First-principles data

compound & symmetry & case & expt. & method & remark & result \\
\hline
SrAu$_{2}$O$_{4}$ & #88 & - & - & rSCAN & doubtful & hole mass (harmonic mean over directions) 3.290 m_e \\
TaVO4 & I41md & - & - & GGA-PBEsol & - & density of states within about 0.4 eV of the Fermi level 0.353 states/eV per atom; spin polarisation near the Fermi level 92.46 %; largest spin moment on one atom 1.734 μB \\
PtSi & #221 & external pressure of 1.5 GPa & PtSi (orthorhombic, Pnma) at ambient pressure: density = 12.4 g/cm³ (298 K) & GGA-PBEsol & - & lattice constant a 3.041 Å; density 13.18 g/cm³; mean distance to the nearest neighbour 2.634 Å; mean distance from the Pt site to its 8 nearest neighbours 2.634 Å \\
pyrite-type RuS$_{2}$ & - & (001) in-plane biaxial strain of +0.75% & unstrained RuS2 (laurite, Pa-3): density = 6.248 g/cm³ (X-ray density) & r²SCAN & - & density 6.070 g/cm³; mean distance to the nearest neighbour 2.247 Å; shortest distance from S to its first shell of neighbours 2.190 Å; longest distance from S to its first shell of neighbours 2.375 Å; strain normal to the (001) plane -0.198 % \\
CdZnSn$_{2}$O$_{6}$ & #146 & (0001) in-plane biaxial strain of -1.6% & - & LDA & - & hole mass (harmonic mean over directions) 2.523 m_e \\
GaInPSb & #25 & (001) in-plane biaxial strain of +2% & - & WC & without LO-TO splitting & highest zone-center phonon frequency 295 cm-1 \\
zinc-blende ZnSe & #216 & - & hole mass = 0.6 m_e (density-of-states) & WC & - & hole mass (harmonic mean over directions) 0.226 m_e \\
Sc$_{2}$InGa$_{3}$N$_{6}$ & #6 & (001) in-plane biaxial strain of +1% & - & PET-OMAD-S (machine-learned potential) & - & volume 10.7 Å³/atom \\
VN & #194 & - & VN (Fm-3m): volume = 8.77 Å³/atom (diffraction) & GGA-PBE & - & volume 8.7 Å³/atom \\
Ba$_{2}$SrO$_{3}$ & #164 & - & - & GW (G0W0@PBE) & - & calculated smallest direct gap 3.795 eV \\
Li2ScTaSe4 & P2/m & - & - & GGA-PBEsol & doubtful: it includes the strain energy of another functional's geometry & formation energy -1.23 eV/atom \\
InGaAl2SbAs3 & Amm2 & - & - & PW91 & doubtful: it includes the strain energy of another functional's geometry & formation energy -0.34 eV/atom \\
beta-Ti & - & - & - & GGA-PBEsol & - & density of states within about 0.2 eV of the Fermi level 2.169 states/eV per atom; mean Fermi velocity 3.103 10⁵ m/s \\
YAlN$_{2}$ & #166 & - & - & GGA-PBE & - & lowest optical phonon at the zone centre (negative if imaginary) 156.2 cm⁻¹; mean electronic relative permittivity 8.059 \\
Hf3Ti2Ga3 & P63/mcm & -0.8% biaxial strain in the (0001) plane & - & GGA-PBEsol & - & strain normal to the (0001) plane 0.436 % \\
PbBrI & P3m1 & +1.6% biaxial strain in the (0001) plane, other dimensions held & - & rev-vdW-DF2 & without LO-TO splitting & highest zone-center phonon frequency 112 cm-1 \\
TiMoS$_{4}$ & #187 & under uniaxial strain of +0.75% in the [1$\bar{1}$00] direction & - & LDA & - & calculated band gap 0.00 eV \\
SnSi$_{3}$ & #42 & same cell size and shape as GeSi$_{3}$ & - & GGA-PBE & - & bulk modulus 103 GPa \\
Pb$_{2}$CuIn & #123 & same cell size and shape as Pt$_{2}$CuIn & - & TPSS & - & density of states within about 0.2 eV of the Fermi level 0.300 states/eV per atom; mean Fermi velocity 12.30 10⁵ m/s \\
SbAgSn$_{2}$In$_{2}$ & #187 & - & - & GGA-PBE & - & lattice constant a 5.261 Å; lattice constant c 6.515 Å; density 7.409 g/cm³; mean distance to the nearest neighbour 3.048 Å \\
fluorite-type SiO$_{2}$ & #225 & - & - & SevenNet-l3i5 (machine-learned potential) & - & energy relative to the I4/mmm structure 1257 meV/atom \\
PbZnTe2 & P-4m2 & - & - & GGA-PBEsol & - & calculated band gap 0.18 eV \\
CaPbS2 & P4/mmm & - & - & GGA-PBE & doubtful & mean electronic relative permittivity 10.50; long-wavelength refractive index (mean over directions) 3.240 \\
MnZn$_{3}$ & #123 & (100) in-plane biaxial strain of +0.75% & - & revPBE & - & calculated band gap 0.00 eV \\